Formula	Symmetry	Case	Theory	Remark	Atomic volume [Å³ per atom]	experiment
monoclinic Cs6H2ClF3	No. 8	-	SevenNet-0 (machine-learned potential)	-	34.0	-
orthorhombic Ga5Hf3	No. 47	-	GGA-PBEsol	-	17.4	-
orthorhombic SO2	No. 41	at 0.5 GPa	PBEsol+D3	-	14.1	SO2 (Aea2) at ambient pressure: volume 18.45 Å³/atom (143 K, diffraction)
ZrCo3Al2	P4/mmm	-	r²SCAN	-	12.8	-
triclinic C32H34N2O2Se2	No. 2	-	rVV10	-	9.0	-
monoclinic AlIn5P6	No. 12	-	GAM	doubtful: this method may have relaxed the cell to another structure than the given one	21.5	-
tetragonal Sn2Ge2SSe3	No. 139	at 2 GPa	MACE-MPA-0 (machine-learned potential)	-	23.8	-
triclinic Au4B4TeSSe6	No. 1	-	BEEF-vdW	-	20.0	-
cubic AlCo2Ge	No. 225	-	BEEF-vdW	-	11.9	-
Ti2SnSi3C6	P1	-	r²SCAN	-	12.3	-
trigonal Nb2CoCa3O9	No. 164	-	r²SCAN	-	12.3	-
Pt2Al3	P-3m1	-	CHGNet 0.3.0 (machine-learned potential)	-	16.3	-
orthorhombic Mo5Hf	No. 65	-	HISS	-	16.1	-
TiVN2	C2/m	-0.75% uniaxial strain along [001]	GFN1-xTB (tight binding)	-	8.3	-
monoclinic CdAu2SiS2Se2	No. 5	-	GGA-PBEsol	-	23.0	-
orthorhombic Ca4Cs4AsPSb2	No. 39	-	r²SCAN	-	40.1	-